Calculated properties

| Crystal | Symmetry | System | measured | Method | Remark | Result |
|---|---|---|---|---|---|---|
| GaSnTe2 | P4/mmm | - | - | LAK | - | density of states within about 0.2 eV of the Fermi level 0.436 states/eV per atom; mean Fermi velocity 6.641 10⁵ m/s |
| monoclinic hafnium(IV) oxide | P2_1/c | -2.25% biaxial strain in the (001) plane | unstrained HfO2 (monoclinic, P21/c): smallest direct gap 5.61 eV (powder, 300 K, diffuse reflectance) | BLYP | - | calculated smallest direct gap 4.372 eV |
| InScAl2N4 | Pmm2 | - | - | PET-OMAD-S (machine-learned potential) | - | lowest optical phonon at the zone centre (negative if imaginary) -255.2 cm⁻¹ |
| 6H-ZnSe | P63mc | +1.5% uniaxial strain along [1-100] | unstrained ZnSe (zincblende, F-43m): hole mass 0.6 m_e (300 K) | RPBE | - | hole mass (harmonic mean over directions) 0.267 m_e |
| InGaP2 | P3m1 | - | - | r²SCAN | - | density 4.455 g/cm³; mean distance to the nearest neighbour 2.414 Å; lattice constant a 4.002 Å; lattice constant c 6.624 Å; mean distance from the P site to its 4 nearest neighbours 2.463 Å |
| metallic silver (Ag) | - | - | volume 16.87 Å³/atom (diffraction) | GFN1-xTB (tight binding) | - | volume 19 Å³ per atom |
| CaCu5 | F-43m | - | - | GGA-PBE | - | energy of formation -0.1 eV per atom |
| NbMo | Cmmm | +1.5% biaxial strain in the (100) plane | - | GGA-PBEsol | - | density of states within about 0.2 eV of the Fermi level 0.643 states/eV per atom; mean Fermi velocity 7.444 10⁵ m/s; energy relative to the unstrained cell 9.061 meV/atom; mean in-plane stress, positive in tension 6.151 GPa |
| ZnCl2 | Pna21 | - | ZnCl2 (P21/c): volume 25.10 Å³/atom (diffraction) | GGA-PBEsol | - | volume 25 Å³ per atom |
| Sc3In2Al3N8 | Cm | +2.25% biaxial strain in the (010) plane, other dimensions held | - | GGA-PBE | - | mean distance to the nearest neighbour 2.116 Å; shortest distance from In to its first shell of neighbours 2.252 Å; longest distance from In to its first shell of neighbours 2.421 Å |
| Ga2AlBAs4 | P3m1 | -4.5% uniaxial strain along [1-100] | - | GGA-PBE | - | volume 21 Å³ per atom |
| LaNdO3 | P3m1 | -1.6% biaxial strain in the (0001) plane | - | SevenNet-l3i5 (machine-learned potential) | - | energy relative to the unstrained cell 6.170 meV/atom; mean in-plane stress, positive in tension -3.899 GPa |
| SiGe | P-6m2 | - | Si0.5Ge0.5 (alloy, amorphous): optical gap 1.45 eV (film, hydrogenated a-Si,Ge:H, about 50 at.% Ge, glow discharge, Tauc plot) | HSE06@PBE | - | calculated band gap 1.0 eV |
| ZrTa2Si6 | C222 | - | - | GGA-PBE | - | volume 15 Å³ per atom |
| red copper oxide (Cu2O) | Pn-3m | - | longitudinal speed of sound 4.5 km/s (single crystal), Debye temperature 188 K | GGA-PBEsol | doubtful | longitudinal speed of sound in a polycrystal 4.938 km/s; transverse speed of sound in a polycrystal 0.811 km/s; elastic Debye temperature 118.9 K |
| In2GaP2Sb | Imm2 | on the lattice of In2GaAs2Sb | - | PET-OMat-S (machine-learned potential) | without LO-TO splitting | top optical phonon 290 cm⁻¹ |